DFT results

r²SCAN run on ScAlN2 [P-3m1] finished: bulk modulus = 237 GPa
r²SCAN run on Rh2CuAl3 [P4/mmm] finished: density of states within about 0.4 eV of the Fermi level = 0.241 states/eV per atom
PBEsol+U run on Na6S2Se [I4/mmm] finished: electron effective mass = 0.26 electron masses
HSEsol run on rock salt TaC [Fm-3m], uniaxial strain ε = +4.5% along [110] finished: volume = 11.1 Å³ per atom; vs expt.: unstrained TaC (Fm-3m): volume = 11.04 Å³/atom (diffraction)
PET-OMAD-S (machine-learned potential) run on BaVBiO6 [P312] finished: bulk modulus = 81 GPa
HSE06 run on Nb4Rh4Sn3Sb [P-43m], +1% biaxial strain in the (111) plane, other dimensions held finished: density of states within about 0.4 eV of the Fermi level = 0.744 states/eV per atom, energy relative to the unstrained cell = 4.760 meV/atom, mean in-plane stress, positive in tension = 3.827 GPa
HISS run on SrMg2H6 [P-31m], (11-20) biaxial strain, ε = -1.5% finished: calculated band gap = 4.47 eV
BEEF-vdW run on InGaTe2 [I4/mcm], uniaxial strain ε = -1.5% along [100] (remark: without LO-TO splitting) finished: highest zone-center phonon = 214 cm⁻¹